{"formula": "NdYOs3Si3", "sg": "P4/nmm", "xc": "DFT-r2SCAN", "rigidity modulus [GPa]": 67, "elastic modulus [GPa]": 168}
{"formula": "BeMnAl2O6", "sg": "P-1", "xc": "r2SCAN+U", "rigidity modulus [GPa]": 155, "elastic modulus [GPa]": 380}
{"formula": "CrTaO4", "sg": "P2/c", "xc": "DFT-r2SCAN", "rigidity modulus [GPa]": 100, "elastic modulus [GPa]": 262, "lab value": "CrTaO4 (alloy, P42/mnm): shear modulus = 107 GPa, Young's modulus = 268 GPa"}
{"formula": "Cl6GdIn", "sg": "R-3", "xc": "DFT-r2SCAN", "rigidity modulus [GPa]": 16, "elastic modulus [GPa]": 39}
{"formula": "MoO3-II", "sg": "P21/m", "xc": "r2SCAN+rVV10", "rigidity modulus [GPa]": 49, "elastic modulus [GPa]": 116}
{"formula": "ZrTaAlB6", "sg": "P-6m2", "xc": "DFT-r2SCAN", "rigidity modulus [GPa]": 197, "elastic modulus [GPa]": 470}
{"formula": "LuO4Ta", "sg": "P2/c", "xc": "DFT-r2SCAN", "rigidity modulus [GPa]": 42, "elastic modulus [GPa]": 116}
{"formula": "OsPtSi2Th", "sg": "P4/nmm", "xc": "DFT-r2SCAN", "rigidity modulus [GPa]": 86, "elastic modulus [GPa]": 225}
{"formula": "GaInIr2S6", "sg": "Fdd2", "xc": "DFT-r2SCAN", "rigidity modulus [GPa]": 45, "elastic modulus [GPa]": 118}
{"formula": "CsO3RbTe", "sg": "P-3m1", "xc": "r2SCAN+rVV10", "rigidity modulus [GPa]": 11, "elastic modulus [GPa]": 28}
{"formula": "BaLi2MgN2", "sg": "P-4m2", "xc": "DFT-r2SCAN", "rigidity modulus [GPa]": 26.2, "elastic modulus [GPa]": 69.5}
{"formula": "Al2CrFeO6", "sg": "Pc", "xc": "r2SCAN+U", "rigidity modulus [GPa]": 131.2, "elastic modulus [GPa]": 332}
{"formula": "YCuAs2", "sg": "P21/m", "xc": "DFT-r2SCAN", "rigidity modulus [GPa]": 50.8, "elastic modulus [GPa]": 129}
{"formula": "Mg3Pb", "sg": "Pm-3m", "xc": "DFT-r2SCAN", "rigidity modulus [GPa]": 22, "elastic modulus [GPa]": 56}
{"formula": "alpha′-NaO5V2", "xc": "r2SCAN+rVV10", "rigidity modulus [GPa]": 43, "elastic modulus [GPa]": 105}
{"formula": "C49 Ge2Hf", "xc": "DFT-r2SCAN", "rigidity modulus [GPa]": 74, "elastic modulus [GPa]": 185}